Computed values

rhombohedral AsNiO$_3$ [R$\bar{3}$c, rhombohedral] was studied in GGA-PBEsol (remark: not the ground state), where its crystallographic density D$_x$ equals 5.672 g cm⁻³, its average nearest-neighbor distance equals 1.847 Å, its lattice parameter a equals 5.180 Å, its c-axis length equals 13.73 Å and its As-site bond length averaged over the 9 nearest neighbours equals 2.497 Å. An atomically thin sheet of ordered In$_{0.75}$Ga$_{0.25}$Se (uniaxial ΔL/L$_0$ = +1.2% along the in-plane direction orthogonal to a shortest lattice vector) was studied in GGA-PBE, where its lateral strain ε$_{lat}$ (in-plane) equals -0.304 %. Within GGA-PBE, monoclinic C$_5$Ta$_4$V [C2/m, monoclinic] is found to have an average volume per atom of 10.9 A^3/atom. tetragonal Fe$_2$OSe [I$\bar{4}$m2, tetragonal] was studied in r2SCAN meta-GGA (remark: not the ground state), where its net magnetic moment μ equals 1.78 Bohr magnetons per atom. trigonal HfN$_3$Nb$_2$ [P$\bar{3}$m1, trigonal] was studied in rSCAN, where its electronic DOS in a window of about ±0.2 eV centered on the Fermi energy equals 0.407 states/eV per atom. orthorhombic CoFeMnPt [Pmmm, orthorhombic] (under biaxial strain of -1% in the (100) plane) was studied in GGA-PBE, where its electronic DOS in a window of about ±0.4 eV centered on the Fermi energy equals 1.205 states/eV per atom, its maximum atom-resolved spin moment equals 2.951 Bohr magnetons, its strain-induced change in total energy equals 2.099 meV atom⁻¹ and its average in-plane stress (tensile positive) equals -2.535 GPa. monoclinic CdMg$_3$O$_6$Zn$_2$ [Cm, monoclinic] was studied in PBEsol+U (remark: doubtful), where its directionally averaged hole effective mass (harmonic mean) equals 1.279 m_0. GaPO4 [I-4] was studied in GGA-PBEsol, where its average volume per atom equals 14.9 A^3/atom. When GaPO4 (P3121) is measured, the volume is 12.60 Å³/atom (173 K, diffraction). orthorhombic Cu$_3$Mn [Pmmm, orthorhombic] (under biaxial strain of -1.5% in the (001) plane) was studied in PET-OMat-S (machine-learned potential) (remark: doubtful: it relaxed to a cell whose proportions differ from the given one's by over 8%), where its strain-induced change in total energy equals 2.777 meV atom⁻¹ and its average in-plane stress (tensile positive) equals -2.356 GPa. Within rigid-ion Morse (force field), rhombohedral BTO (under biaxial strain of +1.6% in the (0001) plane) (remark: doubtful) is found to have an average volume per atom of 13.1 A^3/atom. In experiments on unstrained BaTiO3 (R3m), the volume is 12.84 Å³/atom (diffraction). Within GW (G₀W₀@PBEsol), In4S5Se [C2] (at 4 GPa) is found to have a calculated energy band gap of 0.88 eV. Within HSEsol, an atomically thin sheet of Cl$_6$MnTi (in-plane strain: +2.4%, biaxial) is found to have a maximum atom-resolved spin moment of 4.532 Bohr magnetons. cubic AgCu$_2$In [F$\bar{4}$3m, cubic] was studied in r2SCAN meta-GGA, where its formation energy per atom equals 0.08 eV/atom. Ge3Si5 [Cm] was studied in PET-OMat-S (machine-learned potential), where its average volume per atom equals 22.5 A^3/atom. Within GGA-PBEsol, monoclinic lead pyrophosphate (Pb$_2$P$_2$O$_7$) [P2$_1$/c, monoclinic] (under biaxial strain of +1.5% in the (001) plane) is found to have a strain-induced change in total energy of 0.987 meV atom⁻¹ and an average in-plane stress (tensile positive) of 1.026 GPa. hexagonal sodium scandium tetrafluoride (NaScF$_4$) [P$\bar{6}$, hexagonal] was studied in r2SCAN meta-GGA, where its lattice parameter a equals 5.803 Å, its c-axis length equals 6.488 Å, its crystallographic density D$_x$ equals 3.789 g cm⁻³, its average nearest-neighbor distance equals 2.174 Å, its shortest F–neighbor distance in the first coordination shell equals 2.123 Å and its d$_{max}$ from F to its first coordination shell equals 2.692 Å. Within GGA-PBEsol, orthorhombic In$_6$Nb$_4$Si$_3$Zn$_3$ [Pmm2, orthorhombic] is found to have an average volume per atom of 17.4 A^3/atom. hexagonal GeLi$_8$O$_6$ [P6$_3$cm, hexagonal] was studied in DFT-LDA, where its electron effective mass m* equals 0.64 m_0. Within r2SCAN meta-GGA, cubic triniobium tin (Nb$_3$Sn) [Pm$\bar{3}$m, cubic] (under an applied pressure of 6 GPa) is found to have a lattice parameter a of 4.165 Å, a crystallographic density D$_x$ of 9.135 g cm⁻³, an average nearest-neighbor distance of 2.945 Å, a shortest Nb–neighbor distance in the first coordination shell of 2.945 Å, a d$_{max}$ from Nb to its first coordination shell of 2.945 Å and a relative change in volume ΔV/V$_0$ of -3.306 %. Measurements on Nb3Sn (Cr3Si type, Pm-3n) at ambient pressure find a density of 8.92 g/cm³ (from X-ray cell, X-ray density). Within DFT-LDA, rhombohedral Al$_3$FeLu$_2$ [R$\bar{3}$m, rhombohedral] is found to have a calculated energy band gap of 0.00 eV. Within GGA-PBE, tetragonal FePd [P4/mmm, tetragonal] (lattice fixed to that of NiFe) is found to have a net magnetic moment μ of 1.51 Bohr magnetons per atom. In experiments on unstrained FePd (disordered fcc, Fm-3m), the saturation moment per atom is 1.5 μB (298 K, atomically disordered). Within PET-OMat-S (machine-learned potential), rhombohedral AlInO$_6$Zn$_3$ [R3m, rhombohedral] (under biaxial strain of -1% in the (0001) plane) is found to have an average volume per atom of 11.8 A^3/atom. Within r²SCAN+rVV10, VReS4 [P-6m2] (on the lattice of MoReS4) is found to have an electronic DOS in a window of about ±0.2 eV centered on the Fermi energy of 0.537 states/eV per atom, a spin polarization near the Fermi level of 4.45 % and a maximum atom-resolved spin moment of 0.842 Bohr magnetons. Within PET-OMat-S (machine-learned potential), HfSi4C3Ge2 [I-4m2] (-2% uniaxial strain along [001]) is found to have an average volume per atom of 15.4 A^3/atom.